PET-OMAD-S (machine-learned potential) gives NiCuAl2 in R3m (remark: without LO-TO splitting) a highest optical phonon frequency at Γ of 358 cm^-1.

PBEsol gives omega-phase titanium (at 3 GPa) (remark: without LO-TO splitting) a highest optical phonon frequency at Γ of 230 cm^-1.

PET-OMat-S+D3(BJ) (machine-learned potential) predicts that tetragonal InAl2PAs2 in I-4m2 (remark: without LO-TO splitting) has a highest optical phonon frequency at Γ of 404 cm^-1.

As measured, Si0.5Ge0.5 (diamond-type random alloy, Fd-3m) has a highest zone-centre phonon of 490 cm⁻¹ (film, 300 K, Raman scattering). GFN1-xTB (tight binding) gives zincblende SiGe in F-43m (remark: without LO-TO splitting) a highest optical phonon frequency at Γ of 332 cm^-1.

PBEsol predicts that PtCu3 in Pm-3m (+2.4% uniaxial strain along [001]) (remark: without LO-TO splitting) has a highest optical phonon frequency at Γ of 240 cm^-1.

When InP (F-43m) is measured, the highest zone-centre phonon is 304 cm⁻¹ (at room temperature, by Raman scattering, on a single crystal). PET-OMat-S+D3(BJ) (machine-learned potential) predicts that zincblende indium phosphide (+2% uniaxial strain along [111]) (remark: without LO-TO splitting) has a highest optical phonon frequency at Γ of 294 cm^-1.

PBE predicts that blue gold (AuIn2) (remark: without LO-TO splitting) has a highest optical phonon frequency at Γ of 107 cm^-1.

PBEsol gives delta′-dititanium nitride (remark: without LO-TO splitting) a highest optical phonon frequency at Γ of 653 cm^-1.